titanium nickel phosphide (Ti4NiP) in P4/mcc, No. 124, +1.5% biaxial strain in the (100) plane by PET-OMat-S (machine-learned potential) → volume 14.9 A^3/atom
Li2MgPb intermetallic in P63/mmc, No. 194, -1.2% biaxial strain in the (10-10) plane by SevenNet-0 (machine-learned potential) → volume 22.1 A^3/atom [experiment: unstrained Li2MgPb (Fm-3m): volume = 19.49 Å³/atom (diffraction)]
Mn5SbO12 in C2/m, No. 12, +1.2% biaxial strain in the (001) plane by PBE+D3(BJ) → volume 11.5 A^3/atom
Cs2PtC2 in P-3m1, +1.5% uniaxial strain along [0001] by GGA-PBE → volume 30.5 A^3/atom [experiment: unstrained Cs2PtC2 (P-3m1): volume = 28.71 Å³/atom (diffraction)]
rock-salt ScN by rSCAN → volume 11.4 A^3/atom [experiment: volume = 10.94 Å³/atom (diffraction)]
In8TeSSe6 in R3m, No. 160, -3% biaxial strain in the (0001) plane by PBE+D3(BJ) → volume 28.6 A^3/atom
ZrSi3O8 in R3m, No. 160, at 0.5 GPa by GGA-PBE → volume 20.1 A^3/atom
SiO2 in Cc, No. 9, at 6 GPa by Tersoff (force field) → volume 13.9 A^3/atom [experiment: SiO2 (Cc) at ambient pressure: volume = 14.74 Å³/atom (diffraction)]
zinc-blende CdS in F-43m, at 6 GPa by r²SCAN+D3(BJ) → volume 23.1 A^3/atom [experiment: CdS (F-43m) at ambient pressure: volume = 24.81 Å³/atom (diffraction)]
NaYPd10 in P6/mmm, +1.6% uniaxial strain along [0001] by SevenNet-l3i5 (machine-learned potential) → volume 18.5 A^3/atom
Ag2ScAlO4 in P-6m2 by GGA-PBE → volume 12.8 A^3/atom
Zn2SeTe in P3m1, No. 156 by Stillinger-Weber (force field) → volume 25.6 A^3/atom
TaNbW2 intermetallic in C2/m, No. 12, C2/m order with 67% unlike pairs by optB88-vdW → volume 17.0 A^3/atom
gray Se, +1% biaxial strain in the (0001) plane by r²SCAN+D3(BJ) → volume 27.4 A^3/atom [experiment: unstrained Se (P3121): volume = 26.10 Å³/atom (diffraction)]
SnSe in F-43m by rev-vdW-DF2 → volume 38.1 A^3/atom [experiment: SnSe (Fm-3m): volume = 27.27 Å³/atom (diffraction)]
wurtzite ZnS in P63mc, No. 186, -2.4% uniaxial strain along [11-20] by PET-OMAD-S (machine-learned potential) → volume 19.0 A^3/atom [experiment: unstrained ZnS (P63mc): volume = 19.81 Å³/atom (diffraction)]